Calculated properties

With EAM (force field), we obtain for Au3Ag7 [C2/m] an atomic volume of 16.8 A^3/atom. Calculations on monoclinic sodium tin oxide Na2Sn2O5 [#12] with DFT (PBEsol) yield an atomic volume of 16.3 A^3/atom. With rev-vdW-DF2, we obtain for TiRe2S4Se2 [P3m1] an atomic volume of 19.9 A^3/atom. With DFT (PBEsol), we obtain for monoclinic ordered HfTe0.75Se1.25 [#6] an atomic volume of 26.2 A^3/atom. With PET-MAD-S 1.6 (machine-learned potential), we obtain for orthorhombic intermetallic In2LaPt [#63] an atomic volume of 23.6 A^3/atom. Calculations on orthorhombic intermetallic Nb5Ir7 [#25] with SevenNet-l3i5 (machine-learned potential) yield an atomic volume of 16.0 A^3/atom. With hybrid DFT (HSE06), we obtain for orthorhombic SrTaNO2 [#46] (-1.5% biaxial strain parallel to (001)) an atomic volume of 12.8 A^3/atom. With DFT (r2SCAN), we obtain for orthorhombic ordered TiSi0.5Ge0.5O4 [#51] an atomic volume of 9.5 A^3/atom. Calculations on orthorhombic intermetallic MgLu3Rh3Cu2 [#38] with DFT (r2SCAN) yield an atomic volume of 17.9 A^3/atom. Calculations on trigonal intermetallic PdAuAl2 [#164] with EAM (force field) yield an atomic volume of 18.9 A^3/atom. Calculations on Mg2ZnSnO4 [C2/m] with MACE-MPA-0 (machine-learned potential) yield an atomic volume of 11.9 A^3/atom. Calculations on rhombohedral magnesium lead sulfide Mg3Pb5S8 [#160] with MACE-MPA-0 (machine-learned potential) yield an atomic volume of 30.7 A^3/atom. Calculations on orthorhombic BNH5Br [#36] with r2SCAN+rVV10 yield an atomic volume of 10.6 A^3/atom. With DFT (r2SCAN), we obtain for tetragonal intermetallic Ta5Cu [#123] an atomic volume of 17.0 A^3/atom. With DFT (PBEsol), we obtain for trigonal sodium strontium selenide Na2SrSe2 [#164] (-2% biaxial strain parallel to (11-20)) an atomic volume of 26.4 A^3/atom. With MS1, we obtain for CaCu4In [F-43m] (at 6 GPa) an atomic volume of 14.6 A^3/atom. Calculations on C2H6Zn [P21/c] (at 3 GPa) with r2SCAN+D4 yield an atomic volume of 7.8 A^3/atom. With DFT (PBEsol), we obtain for rhombohedral intermetallic BaIrGa2 [#166] an atomic volume of 23.2 A^3/atom. Calculations on tetragonal intermetallic Ti5Fe4Au [#123] with DFT (PBEsol) yield an atomic volume of 13.2 A^3/atom. With DFT (r2SCAN), we obtain for monoclinic Y2C3N6 [#12] (+2.4% biaxial strain parallel to (001)) an atomic volume of 13.3 A^3/atom. Calculations on KMgIrCl6 [P312] with DFT (r2SCAN) yield an atomic volume of 26.6 A^3/atom. Calculations on cubic SrSiS3 [#221] with DFT-LDA yield an atomic volume of 19.2 A^3/atom. With r2SCAN+rVV10, we obtain for trigonal HfMo2Se4Te2 [#156] an atomic volume of 24.4 A^3/atom. As measured, C2H5O3Re (P21/c) at ambient pressure has a volume of 11.16 Å³/atom (150 K, diffraction). Calculations on monoclinic C2H5O3Re [#14] (pressurized to 6 GPa) with PET-OMat-S+D3(BJ) (machine-learned potential) yield an atomic volume of 8.6 A^3/atom.